[DFT-PBE] NbTaP2 (P-6m2, no. 187) (remark: doubtful): average DOS within approximately ±0.2 eV of the Fermi level = 0.670 states/eV per atom
[DFT (LDA)] MoVS4 (P-6m2), +3% biaxial strain in the (0001) plane: average DOS within approximately ±0.2 eV of the Fermi level = 0.522 states/eV per atom, spin polarization P close to the Fermi level = -17.93 %, maximum local spin moment = 0.243 μ_B
[DFT-PBEsol] cubic perovskite CoSrO3 (Pm-3m, no. 221): average DOS within approximately ±0.2 eV of the Fermi level = 0.667 states/eV per atom, spin polarization P close to the Fermi level = -74.63 %, maximum local spin moment = 1.772 μ_B [measured: ordered moment 2.1 μB (cubic perovskite, polycrystal, for Co, electrochemical synthesis)]
[revTPSS] Sn2Cu3Ag3 (Pmm2, no. 25), (001) plane strained biaxially by +2%: average DOS within approximately ±0.2 eV of the Fermi level = 0.265 states/eV per atom
[MS2] double perovskite MoMnBa2O6 (Fm-3m, no. 225): average DOS within approximately ±0.2 eV of the Fermi level = 0.418 states/eV per atom, spin polarization P close to the Fermi level = -100 %, maximum local spin moment = 1.177 μ_B [measured: ordered moment 3.87 μB (for Mn, 1.5 K, neutron powder diffraction)]
[LAK] Ba2TiNbO6 (P4/mmm): average DOS within approximately ±0.2 eV of the Fermi level = 0.233 states/eV per atom
[GFN1-xTB (tight binding)] SiGe (P63/mmc, no. 194): average DOS within approximately ±0.2 eV of the Fermi level = 0.496 states/eV per atom, average band velocity magnitude at EF = 6.301 10⁵ m/s, ΔE relative to I-4m2 = 377.6 meV atom⁻¹
[DFT-PBEsol] NbTaC2 (R-3m, no. 166): average DOS within approximately ±0.2 eV of the Fermi level = 0.335 states/eV per atom, average band velocity magnitude at EF = 7.514 10⁵ m/s
[RPBE] Ni (Im-3m): average DOS within approximately ±0.2 eV of the Fermi level = 1.495 states/eV per atom, average band velocity magnitude at EF = 2.911 10⁵ m/s, spin polarization P close to the Fermi level = -67.15 %, maximum local spin moment = 0.560 μ_B [measured: Ni (fcc, Fm-3m): ordered moment 0.6 μB (for Ni, 0 K, neutron diffraction)]
[SCAN] NiAs-type TiAs (P63/mmc): average DOS within approximately ±0.2 eV of the Fermi level = 0.758 states/eV per atom, average band velocity magnitude at EF = 2.955 10⁵ m/s
[DFT-PBEsol] AsTe (Fm-3m, no. 225), (111) plane strained biaxially by +1% (remark: doubtful): average DOS within approximately ±0.2 eV of the Fermi level = 0.538 states/eV per atom, average band velocity magnitude at EF = 14.71 10⁵ m/s
[DFT (LDA)] NbAs2 (I4/mmm): average DOS within approximately ±0.2 eV of the Fermi level = 0.456 states/eV per atom, average band velocity magnitude at EF = 8.177 10⁵ m/s